DFT results

| compound | symmetry | system | theory | remark | result | lab value |
|---|---|---|---|---|---|---|
| Hg₃LiPd₂Y₆ | I4mm, no. 107 | - | GGA-PBEsol | - | bulk modulus 73 GPa | - |
| CdMg₃Zn | Cm, no. 8 | - | r2SCAN meta-GGA | - | DOS within ~0.4 eV of EF 0.297 states/eV per atom; max. Γ phonon freq. (computed cell) 292.9 1/cm | - |
| F₆LaSc | Fm3̄m, no. 225 | - | GGA-PBEsol | - | calculated min. direct gap 6.927 eV | - |
| Al₃LaPt₄ | R3̄m, no. 166 | - | SG4 | - | mean atomic volume 17.3 A^3/atom | - |
| In4Ga2As3Sb3 | P3m1 | -1% uniaxial strain along [1-100] | r2SCAN meta-GGA | - | mean atomic volume 29.8 A^3/atom | - |
| PSe₂Y₃ | P3̄m1, no. 164 | - | DFT-LDA | - | DOS within ~0.2 eV of EF 0.427 states/eV per atom | - |
| TiGeO4 | I41/a | - | PBEsol+SOC | - | lowest zone-center optical phonon frequency (negative if imaginary) 120.5 1/cm | - |
| V3SnN | Pm-3m | - | PET-MAD-S 1.6 (machine-learned potential) | - | G_VRH 59.59 GPa; E_VRH 162.5 GPa; single-crystal elastic constant C11 273.7 GPa; single-crystal elastic constant C12 161.0 GPa; single-crystal elastic constant C44 61.85 GPa; ν (Hill average) 0.364 | - |
| Ga₂STe | P6₃mc, no. 186 | biaxially strained by +2.4% in the (0001) plane | r2SCAN+D3(BJ) | without LO-TO splitting | highest phonon wavenumber at q = 0 (without LO–TO splitting) 298 1/cm | - |
| AgCdScSe₃ | Cm, no. 8 | - | r2SCAN+D3(BJ)-ATM | doubtful | mh* (harmonic average over directions) 0.654 m₀ | - |
| VNbC2 | P-6m2 | - | MACE-MPA-0 (machine-learned potential) | - | G_VRH 54.16 GPa; E_VRH 149.5 GPa; single-crystal elastic constant C11 248.4 GPa; single-crystal elastic constant C12 221.0 GPa; single-crystal elastic constant C13 108.1 GPa; single-crystal elastic constant C33 518.4 GPa | - |
| CuRu₅W₂ | Amm2, no. 38 | - | SOGGA | - | DOS within ~0.2 eV of EF 0.809 states/eV per atom | - |
| Hf₂O₈PbSn | C2, no. 5 | - | r2SCAN meta-GGA | - | static dielectric constant κ 36.8 | - |
| In₆PSb₅ | C222, no. 21 | - | PET-MAD-S 1.6+D3(BJ) (machine-learned potential) | - | lowest zone-center optical phonon frequency (negative if imaginary) 41.49 1/cm | - |
| CaFeF6 | R-3 | - | r2SCAN meta-GGA | doubtful: two programs disagree under PBEsol | D_calc 3.103 g/cm3; length of lattice vector a 5.211 angstrom; lattice parameter c 14.33 angstrom | - |
| CdHfMg₅O₈ | Immm, no. 71 | - | r2SCAN meta-GGA | doubtful: two programs disagree under PBEsol | mh* (harmonic average over directions) 1.540 m₀ | - |
| Al₂SeTe₃Zn | P1, no. 1 | uniaxial strain ε = -0.75% along [001] | RS-DDH | - | calculated min. direct gap 2.571 eV | - |
| SSeZn₂ | I4̄2d, no. 122 | biaxially strained by -1% in the (110) plane | HSE06 hybrid DFT | - | length of lattice vector a 5.557 angstrom; lattice parameter c 11.00 angstrom; D_calc 4.728 g/cm3; average distance from each atom to its closest neighbor 2.370 angstrom; minimum first-shell distance around Zn 2.344 angstrom; longest Zn bond length in the first coordination shell 2.456 angstrom | - |
| ClNaO₂ | C2/c, no. 15 | - | GAM | - | calculated min. direct gap 2.609 eV | - |
| Hf₆MoSi₄V | C2/m, no. 12 | - | MACE-MPA-0 (machine-learned potential) | doubtful: it relaxed to a cell whose proportions differ from the given one's by over 8% | max. Γ phonon freq. (computed cell) 313.9 1/cm; energy of mixing ΔE_mix (reference states: Hf₃MoSi₂ and Hf₃VSi₂, both in space group Cmmm) -0.176 meV/atom | - |
| BiSBr | P21/m | +1.6% biaxial strain in the (100) plane, other dimensions held | HSE06+D3 | - | calculated min. direct gap 2.622 eV; E_strained − E_unstrained 2.299 meV/atom; mean in-plane normal stress in the tension-positive convention 0.754 GPa | BiSBr (Pnma): smallest direct gap 2.03 eV (film, photothermal deflection spectroscopy) |
| TiIrCdAl | F-43m | - | GGA-PBEsol | - | bulk modulus 172 GPa | - |
| Pb₅Se₃Te₂ | Immm, no. 71 | pressure: 4 GPa | MACE-MPA-0 (machine-learned potential) | - | lowest zone-center optical phonon frequency (negative if imaginary) 22.44 1/cm | - |
| HfN₃Zr₂ | Immm, no. 71 | keeping the Zr₂NbN₃ lattice | r2SCAN+D3(BJ) | - | DOS within ~0.2 eV of EF 0.301 states/eV per atom | - |
| In₂O₆SnSr | R3̄, no. 148 | - | r2SCAN meta-GGA | - | mean high-frequency relative permittivity 3.422; n∞ (orientational average) 1.850; extraordinary minus ordinary refractive index -0.218 | - |
| Ba₂CsIO₆ | R3, no. 146 | - | HSE06+BSE | - | lowest direct exciton binding energy 1.476 eV; BSE refractive index at 589 nm 1.876 | - |
| CuFe₂Pd₄Pt | Cmmm, no. 65 | - | r2SCAN meta-GGA | - | E_f -0.17 eV/atom | - |
| SrHgIn2Ge | I4mm | -1.6% biaxial strain in the (110) plane | r2SCAN meta-GGA | - | mean atomic volume 26.2 A^3/atom | - |
| HfIr2Cu | I4/mmm | - | TM | - | DOS within ~0.2 eV of EF 0.767 states/eV per atom; ⟨vF⟩ 3.832 10⁵ m/s | - |
| O₃SnSr | R3̄c, no. 167 | - | r2SCAN meta-GGA | - | E_f -2.51 eV/atom | - |
| Ga₃InP₄ | P3m1, no. 156 | biaxially strained by -1.2% in the (101̄0) plane | GGA-PBEsol | without LO-TO splitting | highest phonon wavenumber at q = 0 (without LO–TO splitting) 387 1/cm | - |
| Hg2B | P-3m1 | - | HSE06 hybrid DFT | - | mean atomic volume 18.8 A^3/atom | - |